Simulation summary

alpha-Si3N4
functional: HSE06@PBE
calculated widest gap near the Fermi level: 6.099 eV
calculated gap between filled and empty levels: 6.099 eV
measured: optical gap = 5.6 eV (powder, diffuse reflectance edge)

CdSb (Pbca, No. 61), (100)-oriented surface, t_film = 12.8 Å
functional: DFT-r2SCAN
calculated smallest direct gap: 0.911 eV

Al3InGa2As6 (P1)
functional: DFT-PBEsol
volume: 23.6 Å³/atom

InSbTe2Se, 2D slab
functional: DFT-r2SCAN
remark: doubtful
ionization energy: 4.92 eV

argutite (GeO2), (110)-oriented surface, t_film = 15.7 Å
functional: MACE-MPA-0 (machine-learned potential)
surface energy: 0.96 J/m2

beta-FeB (Pnma)
functional: DFT-PBE
formation energy: -0.36 eV/atom
measured: formation enthalpy = -70 kJ/mol (approximate value)

Ga2PAs (Pmc2_1, No. 26), (110)-oriented surface, t_film = 3.4 Å
functional: RPBE
electron affinity: 3.13 eV

NiCu6 (C2/m, No. 12), (100)-oriented surface, t_film = 12.6 Å
functional: MS2
calculated band gap: 0.00 eV

ScInAl4N6 (Cm, No. 8)
functional: DFT-r2SCAN
remark: doubtful: it includes the strain energy of another functional's geometry
formation energy: -1.45 eV/atom

Na3Cl2Br (P-6m2, No. 187)
functional: DFT-PBE
hole mass (harmonic mean over directions): 1.152 m_e
shear modulus (Hill average): 8.65 GPa
Young's modulus (Hill average): 22.95 GPa
elastic constant C11: 37.99 GPa
elastic constant C12: 15.35 GPa

KNa3 (Fm-3m)
functional: PET-OMAD-S (machine-learned potential)
bulk modulus: 6 GPa

Sb4SeSTe4 (Pm, No. 6)
functional: PBE+SOC
remark: doubtful: it includes the strain energy of another functional's geometry
energy of mixing from Sb2SeTe2 and Sb2STe2 in the P21/m structure: 0.289 meV/atom